Calculated properties

Formula, Space group, System, Functional, Remark, Result, measured
Ni6CuAl intermetallic, "P4/mmm, No. 123", [001]–[110] shear strain: +5.4%, MACE-MPA-0 (machine-learned potential), -, energy relative to the unstrained cell 12.63 meV/atom; shear stress 6.673 GPa, -
TlCuC2O6, "R-3, No. 148", -, MACE-MPA-0 (machine-learned potential), -, formation energy -1.19 eV/atom, -
iridium nickel silicide Ir3NiSi8, "Pmmm, No. 47", -, MACE-MPA-0 (machine-learned potential), -, volume 15.1 Å³/atom, -
15R-SiC, R3m, "+1% biaxial strain in the (0001) plane, other dimensions held", PET-OMat-S (machine-learned potential), -, "energy relative to the unstrained cell 3.732 meV/atom; mean in-plane stress, positive in tension 5.562 GPa", -
cubic ZrPbO3, -, -, optB88-vdW, -, mean electron effective mass 0.28 m_e, -
ordered W0.5Mo0.5S2, "P-6m2, No. 187", (0001) plane strained biaxially by +1%, rev-vdW-DF2, -, volume 18.4 Å³/atom, -
lanthanum lutetium oxide La3LuO6, "Pm, No. 6", [001]–[010] shear strain: +1.8%, DFT (PBE), -, mean distance to the nearest neighbour 2.294 Å; shortest distance from Lu to its first shell of neighbours 2.153 Å; longest distance from Lu to its first shell of neighbours 2.430 Å, -
TaMo intermetallic, "R-3m, No. 166", -, DFT (PBEsol), -, density of states within about 0.2 eV of the Fermi level 0.736 states/eV per atom, -
neodymium rhodium carbide NdRh3C, "Pm-3m, No. 221", (001) plane strained biaxially by +1.5%, DFT (PBEsol), doubtful, density of states within about 0.2 eV of the Fermi level 0.174 states/eV per atom, -
iron zirconium oxide FeZrO3, "R3c, No. 161", -, DFT (PBE), -, density 5.487 g/cm³; mean distance to the nearest neighbour 2.070 Å; lattice constant a 5.350 Å; lattice constant c 14.29 Å; mean distance from the Fe site to its 6 nearest neighbours 2.146 Å, -
Ge2Pb3C3Sn2, "P3m1, No. 156", -, vdW-DF-C09, -, formation energy 0.98 eV/atom, -
ordered BaCd0.5Hg0.5Te2, "Pmn2_1, No. 31", -, DFT (PBEsol), -, volume 36.6 Å³/atom, -
Au2LiSbI6, "P4/m, No. 83", -, SevenNet-l3i5+D3(BJ) (machine-learned potential), doubtful: it relaxed to a cell whose proportions differ from the given one's by over 8%, volume 34.4 Å³/atom, -
SnZrP2I2, "Pm, No. 6", -, r2SCAN meta-GGA, doubtful: it includes the strain energy of another functional's geometry, formation energy -0.50 eV/atom, -
α-GaAsO4, P3121, -2% biaxial strain in the (0001) plane, DFT (PBE), -, lattice constant a 5.012 Å; lattice constant c 11.78 Å; density 4.056 g/cm³; mean distance to the nearest neighbour 1.740 Å; shortest distance from O to its first shell of neighbours 1.715 Å; longest distance from O to its first shell of neighbours 1.862 Å, "unstrained GaAsO4 (P3121): a = 4.997, c = 11.386 Å (experimental value quoted from Cambon et al.); unstrained GaAsO4 (hexagonal, P3121): density 4.2 g/cm³ (calculated from X-ray cell)"
ordered Sn0.25Ge0.75O2, "C2/m, No. 12", (001) plane strained biaxially by +0.5%, rigid-ion Morse (force field), -, "energy relative to the unstrained cell 0.710 meV/atom; mean in-plane stress, positive in tension 2.282 GPa", -
barium ruthenium niobium oxide Ba2RuNbO6, "P4/mmm, No. 123", -, r2SCAN meta-GGA, -, density of states within about 0.2 eV of the Fermi level 0.196 states/eV per atom; spin polarisation near the Fermi level -72.96 %; largest spin moment on one atom 0.869 μB, -
ZrNbMn, Imma, -, DFT (PBE), -, density of states within about 0.2 eV of the Fermi level 0.879 states/eV per atom; spin polarisation near the Fermi level 11.69 %; largest spin moment on one atom 0.512 μB, -
vanadium nickel fluoride VNiF, "R3m, No. 160", -, TPSS, -, density of states within about 0.2 eV of the Fermi level 0.938 states/eV per atom; mean Fermi velocity 2.727 10⁵ m/s, -
Pd2Ni2GeSi3, Pm, -1.2% biaxial strain in the (010) plane, DFT (PBE), -, longest distance from Si to its first shell of neighbours 2.786 Å; strain normal to the (010) plane 2.057 %, -
purple plague (Al2Au), -, -, PET-OMat-S (machine-learned potential), without LO-TO splitting, highest zone-center phonon frequency 232 cm-1, -
cobalt palladium silicide CoPdSi2, "P2_1, No. 4", +1.5% uniaxial deformation along [010], PET-OMat-S (machine-learned potential), -, "energy relative to the unstrained cell 1.099 meV/atom; uniaxial stress, positive in tension 1.713 GPa", -
copper nickel manganese oxide CuNiMn4O8, "F-43m, No. 216", -, DFT (PBEsol), -, density 5.789 g/cm³; mean distance to the nearest neighbour 1.933 Å; lattice constant a 8.140 Å; mean distance from the Ni site to its 4 nearest neighbours 1.918 Å, -
titanium niobium nitride Ti5Nb2N7, "C2/m, No. 12", -, DFT-LDA, doubtful: it includes the strain energy of another functional's geometry, formation energy -1.91 eV/atom, -
ordered Hf0.5Zr0.25Ti0.25O2, "Pmm2, No. 25", under 4.5 GPa pressure, MACE-MPA-0 (machine-learned potential), -, volume 10.9 Å³/atom, -
scandium yttrium aluminum nitride Sc2YAlN4, "P4/mmm, No. 123", -, DFT (PBEsol), -, bulk modulus 193 GPa, -
Ta3S5Te, -, "freestanding sheet, +1% equibiaxial in-plane strain", DFT-LDA, doubtful, work function 5.45 eV, -
BaFCl, "P4/nmm, No. 129", cell parameters taken from SrFCl, DFT (PBEsol), -, lowest optical phonon at the zone centre (negative if imaginary) 84.98 cm⁻¹, -
cobalt telluride CoTe2, "P6_3/mmc, No. 194", -, rev-vdW-DF2, -, density 7.524 g/cm³; mean distance to the nearest neighbour 2.570 Å; lattice constant a 3.621 Å; lattice constant c 12.21 Å; shortest distance from Co to another atom 2.570 Å, "CoTe2 (marcasite, Pnnm): density 8 g/cm³ (from X-ray cell)"
WMoTe4, -, sheet, DFT (PBEsol), -, work function 4.45 eV, -
Cr2InSbO6, "R3, No. 146", -, PBE+U, -, volume 11.9 Å³/atom, -
ordered Ba0.5Sr0.5Hf0.5Ti0.5O3, "Cm, No. 8", +2% uniaxial deformation along [001], PET-MAD-S 1.6 (machine-learned potential), -, volume 13.4 Å³/atom, -